Calculated properties

DFT-r2SCAN predicts that orthorhombic GeP<sub>2</sub> [Pnma, no. 62] has a volume per atom of 22.7 Å³/atom.

r2SCAN+U predicts that Y2Ni2O5 [Cmcm] has a volume per atom of 11.7 Å³/atom.

DFT-r2SCAN gives tetragonal Al<sub>5</sub>Be<sub>20</sub>CoFe<sub>4</sub> [I-4, no. 82] a volume per atom of 9.0 Å³/atom.

DFT-r2SCAN gives hexagonal Al<sub>3</sub>Zn<sub>5</sub>Cu<sub>2</sub>Ni<sub>8</sub>Ta<sub>2</sub> [P-6m2, no. 187] a volume per atom of 12.7 Å³/atom.

DFT-r2SCAN predicts that Zn4Te3Se [I-42m] has a volume per atom of 27.0 Å³/atom.

r2SCAN+D4 predicts that 1T-VSe<sub>2</sub> has a volume per atom of 20.8 Å³/atom.

DFT-HSE06 gives orthorhombic VAgCs<sub>2</sub>S<sub>4</sub> [Fddd, no. 70] a volume per atom of 32.3 Å³/atom. In experiments on it, the volume is 30.87 Å³/atom (diffraction).

r2SCAN+rVV10 predicts that monoclinic Sc<sub>2</sub>CuO<sub>4</sub> [C2/c, no. 15] has a volume per atom of 12.1 Å³/atom.